Computed values

1. Hf$_{2}$TiPd$_{4}$P$_{4}$ in Pm, monoclinic: r2SCAN meta-GGA elastic constant (C46) -0.5 GPa
2. Hf$_{15}$SiO$_{32}$ in P1, triclinic: r²SCAN+SOC valence spin splitting 4 meV, conduction spin splitting 10 meV, conduction spin splitting coefficient α 0.07 eV Å
3. La$_{8}$In$_{3}$Sn in Pmmn, orthorhombic: r2SCAN meta-GGA mean Bader basin volume (La) 28.7 Å³, mean Bader basin volume (In) 41.3 Å³, mean Bader basin volume (Sn) 43.2 Å³
4. BaSrAg$_{2}$In$_{2}$ in P-3m1, trigonal: r2SCAN meta-GGA electrons per atom (filled shells, In 5p) 2.8, band centre from the Fermi level (filled shells, In 5p) -1.34 eV
5. LuMnF$_{5}$ in C2/c, monoclinic: r²SCAN+U formation energy -3.68 eV/atom
6. LiV2Br6 in P-31m: r²SCAN+U+rVV10 volume 24.8 Å³/atom
7. La$_{2}$Mg$_{4}$CoCu in Amm2, orthorhombic: r2SCAN meta-GGA states at the Fermi level per eV per atom of its element (La 5d) 0.82, states at the Fermi level per eV per atom of its element (La 4f) 0.086, states at the Fermi level per eV per atom of its element (Co 3d) 0.65, states at the Fermi level per eV per atom of its element (Cu 3d) 0.051
8. Rb$_{4}$BeSb$_{2}$ in R-3m, rhombohedral: r²SCAN+rVV10 distance to the next valence band 0.00 eV
9. NdCrO4 in I41/amd: r²SCAN+U field gradient Vzz (Cr) 6.19 ×10²¹ V/m², field gradient's asymmetry (Cr) 0.00, quadrupole coupling size (Cr) 22.5 MHz, highest NQR line (Cr) 11.2 MHz, field gradient Vzz (O) -5.15 ×10²¹ V/m², field gradient's asymmetry (O) 0.70
10. ErIrSi in Pnma, orthorhombic: r2SCAN meta-GGA bulk modulus 162 GPa
11. Rb2Ce2CdSe6 in C2/m: r²SCAN+rVV10 shifted to the HSE06 gap refractive index at 589 nm (perpendicular to the ab plane) 2.57, refractive index at 589 nm (along b) 3.77, refractive index at 589 nm (along a) 3.86
12. Fr$_{2}$LiPuBr$_{6}$ in Fm-3m, cubic: r²SCAN+rVV10 nearest neighbours (Li–Br) 2.72 Å, nearest neighbours (Pu–Br) 2.85 Å, nearest neighbours (Fr–Br) 3.94 Å
13. MgZnGaAl$_{2}$ in I4mm, tetragonal: r2SCAN meta-GGA bulk modulus 72 GPa
14. Ta2CrFe in P4/mmm: r2SCAN meta-GGA formation energy 0.01 eV/atom
15. Zr2Rh2Ga3 in C2/m: r2SCAN meta-GGA nearest neighbours (Rh–Ga) 2.54 Å, nearest neighbours (Zr–Rh) 2.76 Å
16. YSc2CBi in P4/mmm: r2SCAN meta-GGA field gradient Vzz (Y) -22.0 ×10²¹ V/m², field gradient's asymmetry (Y) 0.00, field gradient Vzz (Sc) -12.5 ×10²¹ V/m², field gradient's asymmetry (Sc) 0.02, quadrupole coupling size (Sc) 66.4 MHz, highest NQR line (Sc) 14.2 MHz
17. CaGeO3 perovskite in Pnma: r2SCAN meta-GGA distance to the next valence band 0.00 eV
18. NbNi5Zn4 in P4/mmm: r2SCAN meta-GGA colour CIELAB (L*) 81, colour CIELAB (a*) 0.00, colour CIELAB (b*) 10, colour CIELAB (C*) 10
19. Cd$_{2}$BeO$_{3}$ in Cmc2$_{1}$, orthorhombic: r2SCAN meta-GGA bulk modulus 138 GPa
20. Pd$_{5}$Zn in R32, rhombohedral: r2SCAN meta-GGA plasma frequency 4.31 eV, rms Fermi velocity 2.69 ×10⁵ m/s, resistivity times mean free path 9.03 ×10⁻¹⁶ Ω m², lowest plasma frequency 3.82 eV, highest plasma frequency 4.53 eV, resistivity times mean free path along best axis 8.41 ×10⁻¹⁶ Ω m²
21. GdAlO3 in Imma: HSE06 hybrid DFT calculated least direct gap 5.89 eV; vs experiment: GdAlO3 (Pnma): optical gap = 7.08 eV (host exciton energy)
22. Ac2Ag2In in Cmmm: r2SCAN meta-GGA width of hyperbolic range 0.00 eV, mean interband ε2 from 800 to 2500 nm 41
23. CaC2-type YbC$_{2}$: r2SCAN meta-GGA permittivity at 633 nm (ε1) -1.7, permittivity at 633 nm (ε2) 4.7
24. Ba$_{2}$NiRhGa$_{6}$ in R-3m, rhombohedral: r2SCAN meta-GGA bulk modulus 74 GPa
25. CuMgPdO$_{4}$ in Imma, orthorhombic: r2SCAN meta-GGA electron density of states mass 0.62 m_e, effective density of conduction states at 300 K 1.2e+19 per cm³, distance to the next conduction band of its spin 0.10 eV, hole mass 5.3 m_e, hole density of states mass 7.2 m_e, effective density of valence states at 300 K 4.8e+20 per cm³
26. LaFe$_{5}$Ga$_{7}$ in Imm2, orthorhombic: r2SCAN meta-GGA nearest neighbours (Fe–Fe) 2.53 Å, nearest neighbours (Fe–Ga) 2.53 Å, nearest neighbours (La–Ga) 2.97 Å
27. SrPtCuAs$_{2}$ in P4/nmm, tetragonal: r2SCAN meta-GGA mean Bader basin volume (Sr) 18.0 Å³, mean Bader basin volume (Pt) 22.7 Å³, mean Bader basin volume (Cu) 15.4 Å³, mean Bader basin volume (As) 20.8 Å³
28. RbLiMoO$_{4}$ in Cc, monoclinic: r2SCAN meta-GGA electron mass (at 6° from the normal to the ab plane) 6.0 m_e, electron mass (along b) 15 m_e, electron mass (at 6° from a) 16 m_e
29. Sc2HfIr5B2 in P4/mbm: r2SCAN meta-GGA volume 14.2 Å³/atom
30. MnRuIr$_{3}$ in C2/m, monoclinic: r2SCAN meta-GGA states at the Fermi level 0.84 per eV per atom
31. YbCuBi in P6$_{3}$/mmc, hexagonal: HSE06 hybrid DFT calculated band gap 0.00 eV
32. C$_{14}$H$_{20}$N$_{2}$S$_{2}$ in P-1, triclinic: r²SCAN+rVV10 electrons per atom (filled shells, S 3p) 4.1, band centre from the valence band top (filled shells, S 3p) -2.02 eV